LaAuCd (P-62m): theory against experiment

Volume: calculated: DFT (PBE) 25.68 Å³/atom; DFT (PBEsol) 24.26 Å³/atom; r2SCAN+rVV10 24.76 Å³/atom; DFT (r2SCAN) 25.21 Å³/atom | lab: 24.74 Å³/atom (diffraction)